PBE+D3 run on CeRu4P12 (Im-3) finished: magnetic moment = 0.0 μB per atom
rVV10 run on Fe4O5 (Cmcm) finished: spin moment of Fe = 3.38 μB, spin moment of O = 0.15 μB
r2SCAN+rVV10 run on antigorite m = 17 (Mg48Si34O85(OH)62) finished: formation energy = -2.5 eV per atom; vs experiment: formation enthalpy -71425 kJ/mol (antigorite, 298.15 K)
PBE0 run on tetragonal perovskite barium metatitanate finished: lattice constant a = 3.951 Å, lattice constant c = 4.129 Å; vs experiment: a = 3.996, c = 4.03 Å (tetragonal perovskite, polycrystal, XRD)
r2SCAN+rVV10 run on rhombohedral SbI3 (R-3) finished: theoretical band gap = 2.2 eV; vs experiment: band gap 2.1 eV (single crystal, 295 K, optical absorption)
BLYP run on In3 Ru1 (P4_2/mnm) finished: lattice constant a = 7.217 Å, lattice constant c = 7.576 Å; vs experiment: a = 6.995, c = 7.236 Å (powder X-ray diffraction)
BLYP run on A15 trichromium silicide finished: isotropic shear modulus = 129 GPa, isotropic Young's modulus = 325 GPa, isotropic Poisson's ratio = 0.256, elastic constant C11 = 418 GPa, elastic constant C12 = 123 GPa, elastic constant C13 = 123 GPa; vs experiment: shear modulus 137 GPa, Young's modulus 351 GPa, Poisson's ratio 0.286, C11 415.5 GPa (single crystal, ultrasonic wave speeds), C12 98.7 GPa
vdW-DF2 run on PbF2 (Fm-3m) finished: theoretical band gap = 4.4 eV; vs experiment: band gap 5.0 eV (CaF2 type, approximate)
r2SCAN run on corundum-type dititanium trioxide (R-3c) finished: elastic constant C33 = 319 GPa, elastic constant C44 = 111 GPa, elastic constant C66 = 98.8 GPa
MS2 run on O6 Os2 Rb1 (Fd-3m) finished: lattice constant a = 10.113 Å; vs experiment: a = 10.114 Å (β-pyrochlore)
r2SCANh run on pseudo-hollandite TlCr5Se8 finished: volume = 22 Å³ per atom; vs experiment: volume 20.76 Å³/atom (diffraction)
HSE06+D3 run on beta-brass (CuZn) (Pm-3m) finished: Debye temperature = 343 K; vs experiment: Debye temperature 252 K (β' (CsCl type), from Mössbauer second-order Doppler shift, about 49 at.% Zn, 67Zn Mössbauer second-order Doppler)
HSEsol run on EuMg2Sb2 (P-3m1) finished: volume = 29 Å³ per atom; vs experiment: volume 29.49 Å³/atom (diffraction)
optB88-vdW run on Bi4 Ce3 Pd3 (I-43d) finished: theoretical band gap = 0.2 eV
BEEF-vdW run on scheelite-type SrMoO4 (I41/a) finished: volume = 15 Å³ per atom; vs experiment: volume 14.64 Å³/atom (298 K, diffraction)
PBE run on layered caesium antimony iodide finished: lattice constant a = 8.663 Å, lattice constant c = 10.648 Å; vs experiment: a = 8.42, c = 10.386 Å
r2SCAN+D3 run on Sr2InNbO6 (P21/c) (remark: of the electrons alone, at long wavelengths) finished: refractive index = 2.08, birefringence = 0.00937
r2SCAN+D3 run on gadolinium hexaboride (Pm-3m) finished: bulk modulus = 182 GPa; vs experiment: bulk modulus 190 GPa (single crystal, 298 K, X-ray compression)
PBE0 run on ilmenite-type nickel titanium trioxide finished: static dielectric constant = 19; vs experiment: static permittivity 18 (ceramic)
PBEsol run on elemental rhodium (Fm-3m) finished: lattice constant a = 3.780 Å; vs experiment: a = 3.82 Å (fcc)
HSEsol run on Ca3Ga3TaSi2O14 (P321) finished: static dielectric constant = 26; vs experiment: static permittivity 18.2 (langasite type, ordered, single crystal, along a, 298 K)
r2SCANh run on rock-salt europium monoselenide (Fm-3m) finished: TO phonon at Γ = 125 cm⁻¹; vs experiment: zone-centre TO phonon 130 cm⁻¹ (cubic, 4.2 K, Raman scattering)
AM05 run on EuF2 (Fm-3m) (remark: the same as without the splitting, since it is a metal in AM05) finished: highest phonon at Γ with LO-TO splitting = 272 cm⁻¹; vs experiment: zone-centre LO phonon 347 cm⁻¹ (fluorite, 298 K)
vdW-DF-cx run on monoclinic copper germanium sulphide (Cc) finished: isotropic shear modulus = 33.2 GPa, isotropic Young's modulus = 87.7 GPa, isotropic Poisson's ratio = 0.321, elastic constant C11 = 138 GPa, elastic constant C12 = 58.3 GPa, elastic constant C13 = 49.8 GPa
r2SCAN run on δ-Y2S3 (P21/m) finished: cohesive energy = 5.82 eV per atom; vs experiment: cohesive energy 5.91 eV per atom (heats of formation)
rVV10 run on YAG (yttrium aluminium garnet) finished: isotropic shear modulus = 104 GPa, isotropic Young's modulus = 259 GPa, isotropic Poisson's ratio = 0.248, elastic constant C11 = 307 GPa, elastic constant C12 = 104 GPa, elastic constant C13 = 104 GPa; vs experiment: shear modulus 113 GPa, Young's modulus 282 GPa, Poisson's ratio 0.25 (single crystal), C11 333 GPa (cubic), C12 112 GPa (single crystal, 298 K)
r2SCAN-L run on γ′-tetrairon mononitride finished: magnetic moment = 2.1 μB per atom; vs experiment: saturation moment per atom 1.78 μB (0 K, absolute saturation)
PBE+D3 run on aluminum chloride oxide (Pmmn) finished: volume = 15 Å³ per atom; vs experiment: volume 16.71 Å³/atom (diffraction)
r2SCAN run on FeB-type HfSi (Pnma) finished: formation energy = -0.9 eV per atom; vs experiment: formation enthalpy -142 kJ/mol (298 K)
vdW-DF2 run on tetraindium tritelluride (Pnnm) finished: lattice constant a = 13.647 Å, lattice constant b = 17.057 Å, lattice constant c = 4.658 Å; vs experiment: a = 12.749 Å (single crystal, single-crystal X-ray diffraction, on the paper's own axes)
vdW-DF3-opt2 run on BaTiSi3O9 (P-6c2) finished: bulk modulus = 116 GPa; vs experiment: bulk modulus 117.9 GPa (benitoite, low-pressure hexagonal, single crystal, single-crystal X-ray diffraction compression)
rVV10 run on tetragonal lead(II) titanate (P4mm) finished: theoretical least direct gap = 2.75 eV